Computed values

Pd3Ag in Cmmm by r²SCAN → calculated band-gap energy 0.0 eV
C2H2F3KO4S in P21/c by HSE06 → calculated band-gap energy 7.8 eV
VNiB3 in Cmcm by r²SCAN → calculated band-gap energy 0.0 eV
NbMoS4 in P-6m2 by HSE06 → calculated band-gap energy 0.0 eV
ScPd8Al2 in Immm by r²SCAN → calculated band-gap energy 0.0 eV
Nb6RhAl in Pm-3 by r²SCAN → calculated band-gap energy 0.0 eV
Ca3BiAs in Pmmn by HSE06 → calculated band-gap energy 1.2 eV
RbK2Rh3F12 in R-3m by HSE06 → calculated band-gap energy 3.3 eV
LaYBiAs in R3m by r2SCAN+rVV10 → calculated band-gap energy 0.0 eV
Sr3MgRe2N6 in P-3m1 by HSE06 → calculated band-gap energy 2.1 eV
Ti2Ni2InBi in I-42d by HSE06 → calculated band-gap energy 0.5 eV
ZrGeF6 in Cmme by HSE06 → calculated band-gap energy 5.9 eV
C11H7ClN4O in P-1 by HSE06 → calculated band-gap energy 3.3 eV
Li2PuCl8 in C2/m by r2SCAN+rVV10 → calculated band-gap energy 1.1 eV
CdTiO3 in Pna21 by r²SCAN → calculated band-gap energy 2.9 eV [experimental value: CdTiO3 (Pnma): band gap = 2.8 eV (powder, diffuse reflectance)]
CsEuF3 in Pm-3m by HSE06 → calculated band-gap energy 1.8 eV